First-principles data

| compound | symmetry | case | lab value | method | remark | result |
|---|---|---|---|---|---|---|
| Sr2Sn3O8 | C2/m | S substituting for O (site 2 of 3), 1 in 16 | - | hybrid DFT (HSE06) | - | calculated widest DOS gap near the Fermi level E$_{F}$ 3.541 eV; calculated HOMO-LUMO gap 3.541 eV |
| nickel tantalate | No. 136 | - | ordered moment = 1.6 μB (for Ni, 1.5 K, neutron powder diffraction) | HISS | - | calculated widest DOS gap near the Fermi level E$_{F}$ 5.165 eV; calculated HOMO-LUMO gap 5.165 eV; maximum local spin moment 1.781 μ_B |
| W4Se3Te5 | P3m1 | As substituting for Te (site 3 of 5), 1 in 15 | - | DFT (r2SCAN) | doubtful: it includes the strain energy of another functional's geometry | substitutional energy 0.5 eV |
| BZrN2Cl | I-4m2 | C substituting for N, 1 in 10 | - | r²SCAN+rVV10 | - | total magnetization of the cell 1 μ_B; maximum local spin moment 0.342 μ_B |
| Ba$_{2}$PdO$_{3}$(001) slab | No. 71 | t$_{film}$ = 6.6 Å | - | DFT (r2SCAN) | - | ionization potential (IP) 2.4 eV |
| Zr$_{4}$PtAg | No. 123 | - | - | hybrid DFT (HSE06) | - | average DOS within approximately ±0.4 eV of the Fermi level 0.460 states/eV per atom |
| ZrRuAl | No. 189 | - | - | PET-OMat-S (machine-learned potential) | - | ΔH$_{f}$ -0.6 eV/atom |
| BaAu3Ge | I4mm | (100) surface, 9.5 Å film | - | hybrid DFT (HSE06) | - | calculated E$_{gap}$ 0.0 eV |
| In2Ga3As2Sb3 | Imm2 | (100) surface, 4.3 Å film | - | DFT (PBEsol) | - | electron affinity χ 4.1 eV |
| TaW3SSe7 | Pm | neutral Se interstitial, 24-atom cell, from the pure elements | - | DFT (r2SCAN) | doubtful: it includes the strain energy of another functional's geometry | E$_{form}$ 3.2 eV |
| Mg4AuZn3 | R-3m | Pd substituting for Au, 1 in 4 | - | AM05 | - | average DOS within approximately ±0.4 eV of the Fermi level 0.302 states/eV per atom |
| Ti$_{6}$Pt$_{7}$Al$_{16}$ | No. 225 | Pb atom occupying an Al lattice site (Pb$_{Al}$) (13-fold site), 1 out of 16 | - | DFT (r2SCAN) | - | lattice constant a 12.28 Å; average bond length at the dopant site (13 nearest neighbors) 2.990 Å; lattice volume change on a per-atom basis 2.944 % |
| Cr$_{2}$Pd$_{2}$C | - | (10-11)-oriented film, thickness ≈ 7 Å, indices referred to the ordered cell, Fe substituted for the outermost Cr | - | HSEsol | - | net magnetization 1.1 μB/atom |
| rubidium hydrogen sulfide | No. 11 | neutral native H interstitial (H$_{i}$), calculated in a cell of 36 atoms | - | DFT (r2SCAN) | - | calculated widest DOS gap near the Fermi level E$_{F}$ 3.673 eV; calculated HOMO-LUMO gap 0.000 eV |
| Pt$_{2}$Cu$_{5}$Zn | No. 55 | Ga atom occupying a Cu lattice site (Ga$_{Cu}$) (site 3 of 3), 1 out of 20 | - | hybrid DFT (HSE06) | doubtful: it includes the strain energy of another functional's geometry | substitutional energy -1.0 eV |
| CaCu$_{4}$Zn$_{4}$ | No. 87 | - | - | DFT (LDA) | doubtful: it includes the strain energy of another functional's geometry | ΔH$_{f}$ -0.1 eV/atom |
| Hf2S3Te | Pm | sheet, 2 layers | - | HLE17 | doubtful | ionization potential (IP) 6.3 eV |
| K$_{4}$Na$_{2}$PSb | No. 38 | - | - | MGGAC | - | calculated E$_{gap}$ 1.2 eV |
| ruthenium tetracarbonyl | No. 72 | P atom occupying an O lattice site (P$_{O}$) (site 1 of 2), 1 out of 16 | - | MS-PBEl | - | calculated widest DOS gap near the Fermi level E$_{F}$ 2.180 eV; calculated HOMO-LUMO gap 0.000 eV |
| TiRhPtAu | No. 119 | - | - | vdW-DF3-opt1 | - | average DOS within approximately ±0.2 eV of the Fermi level 0.526 states/eV per atom; average band velocity magnitude at E$_{F}$ 4.192 10⁵ m/s |
| CsKMgPb | No. 6 | Ga atom occupying a Pb lattice site (Ga$_{Pb}$), 1 out of 12 | - | SevenNet-l3i5 (machine-learned potential) | - | substitutional energy 0.8 eV |
| Ba$_{2}$SrS$_{3}$ | No. 164 | - | - | DFT (r2SCAN) | - | average volume per atom 31 A^3/atom |
| HfZrMoZn | P4mm | (110) surface, 4.8 Å film | - | DFT (r2SCAN) | - | surface energy 1.9 J/m² |
| MgZnGeSi2O8 | Cm | - | - | SevenNet-l3i5 (machine-learned potential) | - | speed of sound (shear waves, polycrystal) 3.776 km/s; elastic Debye temperature θ$_{D}$ 559.7 K |